- orthorhombic GeS (Pnma, No. 62): HLE16 (remark: doubtful) conduction-band effective mass 0.41 m0
- rhombohedral AgInS2 (R-3m, No. 166): PET-MAD-S 1.6 (machine-learned potential) atomic volume 19.9 A^3/atom; vs expt.: volume 19.76 Å³/atom (diffraction)
- monoclinic Bi2CoLa4 (P2_1/m, No. 11): DFT-r2SCAN atomic volume 32.2 A^3/atom
- tetragonal O6PbSn2Sr (I-42m, No. 121): LAK theoretical VBM–CBM gap 2.48 eV